crystal & space group & system & lab value & theory & remark & theoretical electronic band gap [eV] \\
\hline
hexagonal MnCoGe & P6$_3$/mmc, no. 194 & +1.6% biaxial strain in the (10-10) plane & - & PBEsol & - & 0.0 \\
trigonal Ag$_2$CrO$_2$ & P$\bar{3}$m1, no. 164 & - & - & r2SCAN & - & 0.0 \\
tetragonal SrLa$_2$S$_2$F$_4$ & I4/mmm, no. 139 & -1% biaxial strain in the (001) plane & - & evGW@r²SCAN & - & 4.3 \\
hexagonal CsBrCl$_2$ & P6$_3$/mmc, no. 194 & - & - & HSE06 & - & 3.9 \\
monoclinic ordered Rb$_{0.5}$Cs$_{0.5}$IS$_3$ & Pm, no. 6 & - & - & HSE06 & - & 2.1 \\
monoclinic Pb$_3$ZnSeTe$_3$ & Cm, no. 8 & on the lattice of Cd3ZnSeTe3 & - & HSEsol & - & 0.7 \\
tetragonal SrPbCl$_4$ & P4/mmm, no. 123 & - & - & HSE06 & - & 4.3 \\
Li2BaAsP & I4mm & - & - & PBEsol & doubtful: the gap is so narrow that the bands may be crossed or inverted & 0.1 \\
tetragonal KGaS$_2$ & I4/mcm, no. 140 & - & - & HSE06 & - & 4.0 \\
hexagonal Sn$_2$CGe & P6$_3$mc, no. 186 & - & - & PBEsol & - & 0.0 \\
rhombohedral ordered Rb$_{0.5}$Na$_{0.5}$SnCl$_3$ & R3, no. 146 & - & - & B3PW91 & - & 4.4 \\
Mg2ZnO3 & P42/mmc & - & - & r²SCANh & - & 3.4 \\
rhombohedral MgZn$_2$In$_2$O$_6$ & R3m, no. 160 & - & - & HSE06 & - & 2.6 \\
Ba4Cu2AsP & P2/m & on the lattice of Ba4Au2AsP & - & HSE06 & - & 1.1 \\
tetragonal V$_2$In & I4/mmm, no. 139 & +1.5% uniaxial strain along [001] & - & HSE06 & - & 0.0 \\
NaO2Cl & C2/c & -0.5% uniaxial strain along [001] & - & r2SCAN & - & 2.9 \\
trigonal Hf$_3$TaAl$_2$C$_2$ & P3m1, no. 156 & - & - & HSE06 & - & 0.0 \\
Cu2Sb-type MnAlGe & P4/nmm, no. 129 & - & band gap = 0 eV (metallic, no gap) & OFR2 & - & 0.0 \\
cubic Ag$_3$SO$_4$F & P$\bar{4}$3m, no. 215 & - & - & MS-B86bl & - & 1.0 \\
tetragonal Cu$_2$VS$_4$ & P$\bar{4}$2m, no. 111 & - & - & SCAN+rVV10 & - & 0.0 \\
SrTe & P63/mmc & -2.4% uniaxial strain along [11-20] & unstrained SrTe (Fm-3m): smallest direct gap = 3.6 eV (optical spectroscopy) & revPBE0 & - & 3.2 \\
trigonal ZnHfN$_2$ & P3m1, no. 156 & at 10 GPa & - & AM05 & - & 2.3 \\
tetragonal In$_3$Sc$_2$Os & P4/mmm, no. 123 & - & - & rev-vdW-DF2 & - & 0.0 \\
β-MgAgSb & P4/nmm, no. 129 & +1.5% biaxial strain in the (100) plane & unstrained MgAgSb (I-4c2): band gap = 0.16 eV (estimate from experiment) & r2SCAN & - & 0.0 \\